Within PET-OMAD-S (machine-learned potential), TiTa2Nb3 (P4/mmm) (on the lattice of TiTa2Mo3) (remark: without LO-TO splitting) is found to have an ω_max(Γ) of 247 cm-1.
Within HSE06, Ga4AlN5 (R3m, no. 160) is found to have a formation energy per atom of -0.73 eV/atom.
Within SevenNet-l3i5 (machine-learned potential), TaNi3 (Pm-3m, no. 221) is found to have a minimum optical phonon frequency ω_min at the Γ point (imaginary modes negative) of 127.1 cm-1.
NbPSe (Immm, no. 71) was studied in HSE06, where its atomic volume equals 17.2 Å³/atom. When it is measured, the volume is 17.15 Å³/atom (diffraction).
NaLa2TaS5O (P1, no. 1) was studied in GGA-PBEsol (remark: doubtful), where its conduction-band effective mass equals 0.92 mₑ.
Within SevenNet-0 (machine-learned potential), WSiC2 (Pmc21, no. 26) is found to have an atomic volume of 10.9 Å³/atom.
Within TASK, Zn4SSe2Te (Pmm2, no. 25) is found to have a hole effective mass (harmonic mean over directions) of 0.368 mₑ.
Within AM05, Cs3AgMoWO8 (P3m1) (remark: doubtful) is found to have a hole effective mass (harmonic mean over directions) of 4.902 mₑ.
HgIn4As4Se (R3m) was studied in HSE06, where its calculated minimum direct band gap equals 0.268 eV.
C54 RuAl2 (under biaxial strain of -3% in the (001) plane, other dimensions fixed) was studied in rSCAN (remark: doubtful: the gap is so narrow that the bands may be crossed or inverted), where its calculated band gap Eg equals 0.06 eV. When unstrained RuAl2 (Fddd) is measured, the band gap is 0.3 eV (polycrystal, 95% dense, Arrhenius fit of resistivity above 500 K).
Within r²SCAN, BeCd3S3Se (P3m1, no. 156) (under 1 GPa) (remark: without LO-TO splitting) is found to have an ω_max(Γ) of 546 cm-1.
Mo2RuRh3Si2 (I4mm, no. 107) was studied in r²SCAN, where its atomic volume equals 13.5 Å³/atom.